Computed values

| compound | symmetry | system | functional | remark | result | measured |
|---|---|---|---|---|---|---|
| scandium oxybromide (ScOBr) | - | atomically thin sheet | DFT-LDA | - | ionisation energy 7.51 eV | - |
| Hf3Ta2Ga3 | P63/mcm | Si substituting for Ga, 1 in 12 | r2SCAN meta-GGA | - | substitutional energy -0.92 eV | - |
| inverse Heusler Mn2CoGe | F-43m | Mg substituting for Mn (next to 4 Ge and 4 Mn), 1 in 16 | DFT (PBEsol) | doubtful | substitutional energy 1.29 eV | - |
| ScCuSe2 | - | slab cut parallel to the (110) plane, ~11 Å thick, indexed on the ordered crystal's axes, outermost Se replaced by Te | HSE06 hybrid DFT | - | calculated Eg^dir 1.821 eV | - |
| orthorhombic sodium monouranate (Na2UO4) | #55 | (100) surface, 5.7 Å thick film | DFT (PBEsol) | - | EA 3.34 eV | - |
| orthorhombic Mg3ZrPt2 | #26 | neutral Mg_Pt (next to 5 Mg and 4 Zr), 24-atom supercell, elemental reference states | r2SCAN meta-GGA | - | defect formation enthalpy ΔHf 3.28 eV | - |
| Y2CrPt3Si4 | P-4m2 | neutral Y-on-Pt antisite (4-fold site), 30-atom cell | r2SCAN meta-GGA | - | near-Fermi-level density of states (DOS, window half-width ≈ 0.4 eV) 0.330 states/eV per atom; spin polarization near the Fermi level 0.03 %; cell spin magnetic moment 9.701 μB; largest local magnetic moment (spin contribution) 3.149 μB | - |
| Ruddlesden–Popper NaPrTiO4(100) | - | 3.7 Å thick film | r2SCAN+SOC | - | EA 2.23 eV | - |
| AgAlS2 | P3m1 | Te substituting for S (4-fold site), 2.78% Te | HSE06 hybrid DFT | - | calculated largest eigenvalue gap in the neighborhood of the Fermi level 2.431 eV; calculated gap between the highest occupied and lowest unoccupied levels 2.431 eV | undoped AgAlS2 (I-42d): band gap = 3.13 eV (single crystal, room-temperature gap) |
| orthorhombic In2AlNP2(010) | #44 | 9.8 Å thick film | HSEsol | - | calculated energy band gap 0.72 eV | - |
| monoclinic Pb3CdSSe3(010) | #8 | 6.3 Å thick film | HSE06 hybrid DFT | - | EA 3.99 eV | - |
| calcium metasilicate-walstromite | - | Bi_Si (site 1 of 3), 1/6 substitution | DFT-LDA | doubtful: it includes the strain energy of another functional's geometry | substitutional energy 7.77 eV | - |
| Co3Ni | P-6m2 | Fe substituting for Co (next to 9 Co and 3 Ni), 16.7% Fe | rMS-RPBEl | - | near-Fermi-level density of states (DOS, window half-width ≈ 0.4 eV) 0.797 states/eV per atom; spin polarization near the Fermi level -61.40 %; cell spin magnetic moment 12.55 μB; largest local magnetic moment (spin contribution) 2.638 μB | - |
| rhombohedral Co4ZnGa3(10-10) | #166 | 4.6 Å thick film | PET-OMat-S (machine-learned potential) | - | E_surf 1.47 J m⁻² | - |
| In6Al3GaP10 | C2 | - | DFT-LDA | doubtful: it includes the strain energy of another functional's geometry | heat of formation -0.34 eV atom⁻¹ | - |
| rhombohedral Mg9LaY2 | #166 | - | r2SCAN meta-GGA | - | near-Fermi-level density of states (DOS, window half-width ≈ 0.4 eV) 0.807 states/eV per atom | - |
| Li2Pb2S3 | C2/m | - | r2SCAN meta-GGA | - | heat of formation -1.02 eV atom⁻¹ | - |
| tetragonal RhHg2 | #123 | Mg_Hg, 1/16 substitution | HSE06 hybrid DFT | - | near-Fermi-level density of states (DOS, window half-width ≈ 0.4 eV) 0.284 states/eV per atom | - |
| trigonal Ag2InGaO4 | #164 | P_O (next to 1 Ag and 3 Ga), 1/16 substitution | HSE06 hybrid DFT | - | calculated largest eigenvalue gap in the neighborhood of the Fermi level 0.531 eV; calculated gap between the highest occupied and lowest unoccupied levels 0.000 eV; cell spin magnetic moment 1 μB; largest local magnetic moment (spin contribution) 0.302 μB | - |
| Mo2Se3Te | C2/m | sheet, 1 layer | HISS+SOC | - | calculated Eg^dir 1.742 eV; orientationally averaged effective hole mass (harmonic average) 0.480 m₀ | Mo2Se3Te (alloy, P63/mmc): optical gap = 1.42 eV (1 layer, photoluminescence peak) |
| cubic Cs2ThCl6(111) | #225 | 18.5 Å thick film | HSE06 hybrid DFT | - | calculated Eg^dir 6.651 eV | - |
| trigonal CsKCd2Sb2(11-20) | #164 | 4.8 Å thick film | PET-MAD-S 1.6 (machine-learned potential) | - | E_surf 0.36 J m⁻² | - |
| trigonal YH6Cu3O6Cl3 | #164 | - | LDA+U | not the ground state | largest local magnetic moment (spin contribution) 0.684 μB | - |
| orthorhombic Sr5Ag3 | #69 | Ba_Sr (4-fold site), 1/20 substitution | r2SCAN+SOC | - | near-Fermi-level density of states (DOS, window half-width ≈ 0.4 eV) 0.692 states/eV per atom | - |